Simulation summary

PET-MAD-S 1.6 (machine-learned potential) run on V2AuAl [I4/mmm] finished: V/N = 14.3 Å3/atom
OFR2 run on CdNi3O4 [Pm-3n] finished: V/N = 9.9 Å3/atom
rev-vdW-DF2 run on trigonal Bi₅SbS₄Te₅ [P3m1], +1% biaxial strain in the (0001) plane finished: V/N = 30.5 Å3/atom
GGA-PBEsol run on ZrTa3Al2 [Fmm2] finished: V/N = 17.6 Å3/atom
MACE-MPA-0 (machine-learned potential) run on α-tantalum metal finished: V/N = 18.3 Å3/atom; vs lab value: volume 18.06 Å³/atom (diffraction)
MACE-MPA-0 (machine-learned potential) run on trigonal ordered Hf₀.₅Zr₀.₅Fe₂ [P3̄m1] finished: V/N = 14.5 Å3/atom
rVV10 run on triclinic C₇H₇BrN₂S [P1̄], at 1 GPa finished: V/N = 10.9 Å3/atom; vs lab value: C7H7BrN2S (P-1) at ambient pressure: volume 11.90 Å³/atom (100 K, diffraction)
DFT-LDA run on CIN [R3m], at 1 GPa finished: V/N = 21.1 Å3/atom
GGA-PBEsol run on CuAuInAlTe4 [I-4] finished: V/N = 29.5 Å3/atom
PET-MAD-S 1.6 (machine-learned potential) run on monoclinic IrMo₂WO₈ [P2/m] finished: V/N = 11.0 Å3/atom
r2SCAN meta-GGA run on monoclinic TlGeTe₃ [P2₁/m] (remark: doubtful: the cell's symmetry or starting geometry may have kept it from a lower structure) finished: V/N = 31.8 Å3/atom
DFT-LDA run on triclinic C₃₆H₃₀N₄ [P1̄], at 2 GPa finished: V/N = 8.0 Å3/atom; vs lab value: C36H30N4 (P-1) at ambient pressure: volume 10.29 Å³/atom (296 K, diffraction)